Computed values

- monoclinic B₂S₃ (space group P2₁/c): PBEsol a-axis lattice constant 4.101 Å, length of lattice vector c 18.826 Å
- MoPt2-type VPt2 (space group Immm): BEEF-vdW a-axis lattice constant 2.759 Å, unit cell dimension b 3.825 Å, length of lattice vector c 8.470 Å [observed: a = 2.724 Å (X-ray powder diffraction, on the paper's own axes)]
- ZnSeO3 (space group Pbca): BEEF-vdW a-axis lattice constant 6.486 Å, unit cell dimension b 12.028 Å, length of lattice vector c 7.518 Å [observed: a = 6.225, b = 11.976, c = 7.188 Å (diffraction, on the paper's own axes)]
- CaAlSiN₃ (space group Cc): r²SCAN0 a-axis lattice constant 9.810 Å, unit cell dimension b 5.623 Å, length of lattice vector c 5.017 Å, unit-cell angle β 90.13 deg
- skutterudite CoAs₃: PBE a-axis lattice constant 8.264 Å [observed: a = 8.2 Å (skutterudite)]
- chalcopyrite ZnSnP2 (space group I-42d): PBE+D3 a-axis lattice constant 5.630 Å, length of lattice vector c 11.293 Å [observed: a = 5.65, c = 11.3 Å (chalcopyrite, 298 K)]
- K₂FeGe₃Se₈ (space group P2₁): PBE a-axis lattice constant 7.553 Å, unit cell dimension b 12.901 Å, length of lattice vector c 17.872 Å, unit-cell angle β 96.88 deg
- YMnO₃ (space group P6₃cm): rev-vdW-DF2 a-axis lattice constant 6.099 Å, length of lattice vector c 11.480 Å [observed: a = 6.128, c = 11.411 Å (180 K, diffraction)]
- NiPS₃ (space group C2/m): PBE0 a-axis lattice constant 5.848 Å, unit cell dimension b 10.129 Å, length of lattice vector c 7.527 Å, unit-cell angle β 105.89 deg [observed: a = 5.812 Å (on the paper's own axes)]
- wurtz-kesterite Li₂ZnSnSe₄: MS2 a-axis lattice constant 6.722 Å, unit cell dimension b 7.062 Å, length of lattice vector c 10.695 Å, unit-cell angle β 128.89 deg [observed: a = 6.685, b = 7.03 Å (single crystal, 296 K, single-crystal X-ray diffraction, on the paper's own axes)]
- Li₂B₄O₇ (space group I4₁cd): PBE+D3 a-axis lattice constant 9.467 Å, length of lattice vector c 10.440 Å [observed: a = 9.479, c = 10.29 Å (298 K, X-ray diffraction)]
- B2 HfCo (space group Pm3̄m): vdW-DF-cx a-axis lattice constant 3.112 Å [observed: a = 3.164 Å (CsCl type)]
- K₃SbS₄ (space group Cmc2₁): PBE0 a-axis lattice constant 10.820 Å, unit cell dimension b 11.474 Å, length of lattice vector c 7.768 Å [observed: a = 10.712, b = 11.289, c = 7.705 Å (diffraction, on the paper's own axes)]
- cotunnite-type SnCl2 (space group Pnma): revPBE+D3 a-axis lattice constant 7.682 Å, unit cell dimension b 4.408 Å, length of lattice vector c 9.141 Å [observed: a = 7.793, b = 4.43, c = 9.207 Å (diffraction, on the paper's own axes)]
- Heusler Ru₂TiSn (space group Fm3̄m): HSE06 a-axis lattice constant 6.223 Å
- SiI4 (space group Pa-3): LDA a-axis lattice constant 11.453 Å [observed: a = 12.01 Å (cubic)]
- LiGaO2 (space group Pna21): PBEsol a-axis lattice constant 5.403 Å, unit cell dimension b 6.373 Å, length of lattice vector c 5.021 Å [observed: a = 5.406, c = 5.013 Å (on the paper's own axes)]
- TlBiS2 (space group R-3m): BEEF-vdW a-axis lattice constant 4.188 Å, length of lattice vector c 22.645 Å [observed: a = 4.15 Å (rhombohedral, hexagonal axes)]
- Ba₃Tb₂P₄S₁₆ (space group Pbcn): B3LYP a-axis lattice constant 19.793 Å, unit cell dimension b 10.600 Å, length of lattice vector c 13.009 Å [observed: a = 19.113, b = 10.261, c = 12.616 Å (293 K, diffraction, on the paper's own axes)]
- KPb₂Cl₅ (space group P2₁/c): r2SCAN (remark: it relaxed far from the starting structure) a-axis lattice constant 8.880 Å, unit cell dimension b 7.989 Å, length of lattice vector c 12.574 Å, unit-cell angle β 89.91 deg
- hexagonal Na₃Sb (space group P6₃/mmc): BLYP a-axis lattice constant 5.417 Å, length of lattice vector c 9.637 Å [observed: a = 5.366, c = 9.515 Å (hexagonal)]
- Tl-2212 (Tl₂Ba₂CaCu₂O₈): revTPSS a-axis lattice constant 3.844 Å, length of lattice vector c 29.890 Å [observed: a = 3.85, c = 29.4 Å (tetragonal, 2212)]
- Ba₃Ta₂Se₉ (space group P2₁/c): LDA a-axis lattice constant 7.157 Å, unit cell dimension b 12.136 Å, length of lattice vector c 17.234 Å, unit-cell angle β 97.48 deg [observed: a = 7.358, b = 12.374, c = 17.593 Å (monoclinic Ba3TM2Se9 type, 273 K, single-crystal XRD, on the paper's own axes)]
- Cu12Sb4S13 (space group I-43m): rVV10 a-axis lattice constant 10.449 Å [observed: a = 10.34 Å (tetrahedrite)]